First-principles data

CsRbAg2Se2 (P4mm) was studied in LDA, where its formation energy per atom equals -0.71 eV atom⁻¹.

Within LDA, Sn$_2$Au$_2$LaBa (P$\bar{3}$m1) (ε_[0001] = +0.5%, uniaxial) is found to have a density of states within about 0.2 eV of the Fermi energy of 0.626 states/eV per atom.

Within HSE06, Al$_6$GaBN$_8$ (F$\bar{4}$3m) (at p = 4.5 GPa) is found to have a theoretical min. direct gap of 4.506 eV.

In2CuAgTe4 (#121) was studied in PBEsol, where its arithmetic mean of the Voigt and Reuss shear moduli equals 17.06 GPa, its Young's modulus (Voigt–Reuss–Hill average) equals 45.74 GPa, its stiffness matrix element C11 equals 62.04 GPa, its stiffness matrix element C12 equals 40.97 GPa, its stiffness matrix element C13 equals 40.84 GPa and its stiffness matrix element C33 equals 61.38 GPa.

ordered AlP$_{0.25}$Sb$_{0.75}$ (I$\bar{4}$2m) (at the lattice parameters of Al$_4$AsSb$_3$) was studied in LDA (remark: without LO-TO splitting), where its highest optical phonon frequency at Γ equals 378 cm⁻¹.

MoLaN$_3$ (Pmc2$_1$) (+1.6% strain along [010], no Poisson relaxation) was studied in HSE06, where its theoretical bandgap equals 1.64 eV.

Ti$_2$SrN$_3$ (Immm) was studied in PBEsol (remark: without LO-TO splitting), where its highest optical phonon frequency at Γ equals 625 cm⁻¹.

rhombohedral LaAlO3 (R-3c) (-3% biaxial strain in the (0001) plane) was studied in PBEsol, where its theoretical min. direct gap equals 3.564 eV. Experimentally, unstrained LaAlO3 (rhombohedral perovskite, R-3c) has a band gap of 5.5 eV (single crystal, 300 K, VUV optical absorption).

RuNiCaGe$_2$ (I$\bar{4}$m2) was studied in r2SCAN, where its formation energy per atom equals -0.57 eV atom⁻¹.

ordered Mg$_{0.2}$Hg$_{0.2}$Zn$_{0.6}$S (R3m) was studied in PBEsol (remark: doubtful: two programs disagree under PBEsol), where its κ$_{ph}$ ∥ c at room temperature equals 1.126 W m⁻¹ K⁻¹.

Within GW (G0W0 from HSE06), AlAuS$_2$ (C2/c) (under biaxial strain of +1.5% in the (001) plane) is found to have a theoretical min. direct gap of 2.158 eV.

BiSbIn2O6 (Pmn21) was studied in PBEsol, where its ε(0) equals 52.3.

SnPdAg (R$\bar{3}$m) was studied in PET-OMAD-S (machine-learned potential), where its arithmetic mean of the Voigt and Reuss shear moduli equals 18.26 GPa, its Young's modulus (Voigt–Reuss–Hill average) equals 51.00 GPa, its stiffness matrix element C11 equals 114.6 GPa, its stiffness matrix element C12 equals 83.40 GPa, its stiffness matrix element C13 equals 50.79 GPa and its stiffness matrix element C33 equals 140.9 GPa.

W$_2$MoN$_6$ (C222) (at p = 1.5 GPa) was studied in HLE16, where its theoretical bandgap equals 0.43 eV.

Ge2S3Te (P3m1) (on the lattice of Hf2S3Te) was studied in r2SCAN-L, where its theoretical bandgap equals 0.00 eV.

Within DD-RSH-CAM, ordered Cs$_{1.25}$K$_{0.75}$S$_{0.5}$Se$_{0.5}$ (Cm) (ε_[100] = +2.4%, uniaxial) is found to have a theoretical min. direct gap of 4.066 eV.

Within optB86b-vdW, Al$_2$CaO$_4$ (P2$_1$/m) (ε_[100] = -2.4%, uniaxial) is found to have a theoretical min. direct gap of 5.206 eV.

Within PBEsol, In4Si3GeO14 (R-3m) is found to have a hole eff. mass (directional harmonic avg.) of 3.096 m_0, an arithmetic mean of the Voigt and Reuss shear moduli of 96.88 GPa, a Young's modulus (Voigt–Reuss–Hill average) of 255.3 GPa, a Γ-point frequency of the computational cell's topmost phonon branch of 838.4 cm⁻¹, a mixing enthalpy with respect to Fd$\bar{3}$m In$_2$Si$_2$O$_7$ and Fd$\bar{3}$m In$_2$Ge$_2$O$_7$ of -2.224 meV/atom and a polycrystalline Poisson's ratio ν (Hill average) of 0.318.

Within r2SCAN, ZrAgPdAl (F-43m) is found to have a ρ(300 K) of 49.7 micro-ohm cm.

Within PBEsol, ordered Mg$_{0.5}$Zn$_{0.5}$S$_{0.5}$Se$_{0.5}$ (Pmm2) (remark: without LO-TO splitting) is found to have a highest optical phonon frequency at Γ of 341 cm⁻¹.

ordered Hf$_{0.5}$Zr$_{0.5}$Au (Pmmm) was studied in LDA, where its formation energy per atom equals -0.54 eV atom⁻¹.

Within r2SCAN, Cu$_4$PdHf (F$\bar{4}$3m) (remark: without LO-TO splitting) is found to have a highest optical phonon frequency at Γ of 352 cm⁻¹.

Within PBEsol, ordered Mg$_{0.5}$Zn$_{0.5}$S (I$\bar{4}$2d) (ε_[110] = +2%, uniaxial) is found to have a lowest optical phonon frequency at Γ (imaginary shown as negative) of 98.52 cm⁻¹.

Within PET-OMat-S (machine-learned potential), PdOsAs (F$\bar{4}$3m) is found to have an arithmetic mean of the Voigt and Reuss shear moduli of 75.24 GPa, a Young's modulus (Voigt–Reuss–Hill average) of 198.9 GPa, a stiffness matrix element C11 of 329.6 GPa, a stiffness matrix element C12 of 113.9 GPa, a stiffness matrix element C44 of 58.92 GPa and a polycrystalline Poisson's ratio ν (Hill average) of 0.322.